formula & space group & experiment & functional & result \\
\hline
silver hexathiohypodiphosphate & No. 19 & - & HSE06 hybrid DFT & Young's modulus calculated with HSE06 24 GPa; modulus of elasticity in shear 9 GPa; incompressibility 24 GPa; smallest directional shear modulus 5.1 GPa; minimum linear compressibility normalized by volumetric compressibility (β_min/βV) 11.3 % \\
PrAsTe & Pnma & - & HSE06 hybrid DFT & Young's modulus calculated with HSE06 104 GPa; modulus of elasticity in shear 42.2 GPa; K_HSE06 65 GPa; Poisson ratio of the polycrystal 0.233 \\
NiVO4 & No. 12 & - & HSE06 hybrid DFT & Young's modulus calculated with HSE06 170 GPa; HSE06 shear modulus G 66 GPa; incompressibility 130.8 GPa \\
AgBi5S8 & F-43m & - & HSE06 hybrid DFT & Young's modulus calculated with HSE06 28 GPa; modulus of elasticity in shear 10 GPa; incompressibility 54 GPa; smallest directional shear modulus 9.5 GPa; minimum of the anisotropic Poisson's ratio 0.372 \\
Ti2Si2O7 & No. 12 & - & HSE06 hybrid DFT & Young's modulus calculated with HSE06 198 GPa; modulus of elasticity in shear 75.1 GPa; K_HSE06 179 GPa; Poisson ratio of the polycrystal 0.316 \\
Mg2HgTe3 & No. 9 & - & HSE06 hybrid DFT & Young's modulus calculated with HSE06 37 GPa; modulus of elasticity in shear 14 GPa; incompressibility 38 GPa; smallest directional shear modulus 8.5 GPa; minimum linear compressibility normalized by volumetric compressibility (β_min/βV) 32.7 % \\
ZrSnO4 & No. 13 & - & HSE06 hybrid DFT & Young's modulus calculated with HSE06 220 GPa; modulus of elasticity in shear 84 GPa; incompressibility 192 GPa; smallest directional shear modulus 50.0 GPa; κ_min 1.507 W/mK \\
Bi4Mn3ScO12 & No. 5 & - & HSE06 hybrid DFT & Young's modulus calculated with HSE06 145 GPa; modulus of elasticity in shear 59 GPa; incompressibility 88 GPa; smallest directional shear modulus 42.2 GPa; minimum of the anisotropic Poisson's ratio 0.055 \\
sodium lanthanum oxide & No. 166 & - & HSE06 hybrid DFT & Young's modulus calculated with HSE06 91 GPa; modulus of elasticity in shear 36 GPa; incompressibility 70 GPa; Debye temp. 351 K \\
Ca4H6O & P42/nmc & - & HSE06 hybrid DFT & Young's modulus calculated with HSE06 77 GPa; HSE06 shear modulus G 31 GPa; K_HSE06 49 GPa; specific modulus of elasticity 40.4 GPa cm³/g \\
stetindite (cerium(IV) orthosilicate) & - & bulk modulus = 171 GPa (zircon, powder, 300 K, high-pressure synchrotron XRD) & HSE06 hybrid DFT & Young's modulus calculated with HSE06 175 GPa; HSE06 shear modulus G 66 GPa; K_HSE06 177 GPa; specific modulus of elasticity 34.1 GPa cm³/g \\
rock-salt CaO & Fm-3m & Young's modulus = 181 GPa (polycrystal, 273 K), shear modulus = 81 GPa (rock salt, 298 K, Hill average of single-crystal constants, ultrasonic pulse), bulk modulus = 113 GPa & HSE06 hybrid DFT & Young's modulus calculated with HSE06 196 GPa; modulus of elasticity in shear 80.4 GPa; incompressibility 115 GPa; smallest directional shear modulus 79.7 GPa; bulk-to-shear modulus ratio 1.42 \\
columbite-type magnesium metavanadate & No. 60 & - & HSE06 hybrid DFT & Young's modulus calculated with HSE06 153 GPa; modulus of elasticity in shear 58 GPa; K_HSE06 142 GPa \\
BaLa2Y2O7 & Cmc21 & - & HSE06 hybrid DFT & Young's modulus calculated with HSE06 143 GPa; HSE06 shear modulus G 55 GPa; incompressibility 122.8 GPa \\
barium orthoarsenate & No. 166 & - & HSE06 hybrid DFT & Young's modulus calculated with HSE06 84 GPa; modulus of elasticity in shear 32 GPa; incompressibility 71.7 GPa; smallest directional shear modulus 22.8 GPa \\
MnTi2O5 & No. 63 & - & HSE06 hybrid DFT & Young's modulus calculated with HSE06 182 GPa; modulus of elasticity in shear 68.2 GPa; K_HSE06 183 GPa \\
InGaN2 & I-42d & - & HSE06 hybrid DFT & Young's modulus calculated with HSE06 212 GPa; HSE06 shear modulus G 82 GPa; incompressibility 168.9 GPa \\
Ni4TiGeO8 & R3m & - & HSE06 hybrid DFT & Young's modulus calculated with HSE06 160 GPa; HSE06 shear modulus G 59 GPa; K_HSE06 179 GPa; longitudinal acoustic impedance ρv_L 37.88 MRayl \\
SrMn4O8 & No. 12 & - & HSE06 hybrid DFT & Young's modulus calculated with HSE06 118 GPa; HSE06 shear modulus G 47 GPa; K_HSE06 83 GPa; longitudinal acoustic impedance ρv_L 24.26 MRayl \\
alpha-lanthanum metaborate & - & - & HSE06 hybrid DFT & Young's modulus calculated with HSE06 143 GPa; modulus of elasticity in shear 55 GPa; incompressibility 122 GPa \\
sodium yttrium oxide & No. 15 & - & HSE06 hybrid DFT & Young's modulus calculated with HSE06 158 GPa; modulus of elasticity in shear 63.7 GPa; incompressibility 101 GPa \\
disodium diselenide & No. 194 & - & HSE06 hybrid DFT & Young's modulus calculated with HSE06 32 GPa; modulus of elasticity in shear 12.4 GPa; K_HSE06 23 GPa; Poisson ratio of the polycrystal 0.269 \\
Ca2Hf3O8 & No. 12 & - & HSE06 hybrid DFT & Young's modulus calculated with HSE06 142 GPa; HSE06 shear modulus G 54 GPa; K_HSE06 123 GPa; longitudinal acoustic impedance ρv_L 36.25 MRayl \\
MgMnTi2O6 & No. 146 & - & HSE06 hybrid DFT & Young's modulus calculated with HSE06 214 GPa; HSE06 shear modulus G 82 GPa; incompressibility 178.4 GPa \\